## Sr2Sn (space group P-62m)
HSE results
calculated band gap: 0.06 eV

## pyrochlore iridate Nd2Ir2O7, species: O2
r²SCAN results
mean energy to give off all its O2: 6.06 eV per molecule
mass that it can give off as O2: 14.3 %

## TiV4O12 (space group P213)
r²SCAN+U results
density: 2.76 g/cm³
energy above competing phases: 40 meV/atom

## wadsleyite (magnesium orthosilicate), (013) face
r²SCAN results
remark: may be polar
surface energy: 1.82 J/m²

## RhCuAs (space group Pnma)
HSE results
net magnetic moment: 0.00 μB per atom

## Y2Ir3Al9 (space group Cmcm)
r²SCAN results
volume: 16.6 Å³ per atom

## NaCdAs7O18 (space group R3m)
r²SCAN+rVV10 results
net magnetic moment: 0.00 μB per atom

## AlTi15O32 (space group Amm2)
r²SCAN+U results
volume: 11.4 Å³ per atom

## Zn8Be23GeTe32 (space group P-42m)
r²SCANh results
calculated band gap with spin-orbit coupling: 1.72 eV
density: 5.20 g/cm³
energy above competing phases: 40 meV/atom

## ThTe4 (space group P4/nbm), temperature: 300, doping: 20
r²SCAN with spin-orbit coupling results
conductivity mass with 10²⁰ electrons per cm³ at 300 K: 0.66 mₑ
peak power factor with electrons at 300 K for 10 fs: 51.0 μW/(cm K²)
peak power factor with electrons at 300 K for 10 fs along the best axis: 75.0 μW/(cm K²)
conductivity mass with 10²⁰ holes per cm³ at 300 K: 0.94 mₑ
peak power factor with holes at 300 K for 10 fs: 4.3 μW/(cm K²)
peak power factor with holes at 300 K for 10 fs along the best axis: 5.6 μW/(cm K²)

## Fe2Au (space group I4_1/amd)
r²SCAN results
formation energy: 0.09 eV per atom

## Heusler Ru2HfSn (331)
r²SCAN results
surface energy: 2.48 J/m²

## Ti2CuAu (space group P4/nmm)
r²SCAN results
bulk modulus: 149 GPa

## α-bismuth(III) oxide
r²SCAN+U results
volume: 16.7 Å³ per atom
measured: volume = 16.51 Å³/atom (diffraction)

## Bi4Si3O12 (space group I-43d)
r²SCAN results
net magnetic moment: 0.00 μB per atom

## RbNaTa2O6 (space group P4/mmm)
r²SCAN results
bulk modulus: 209 GPa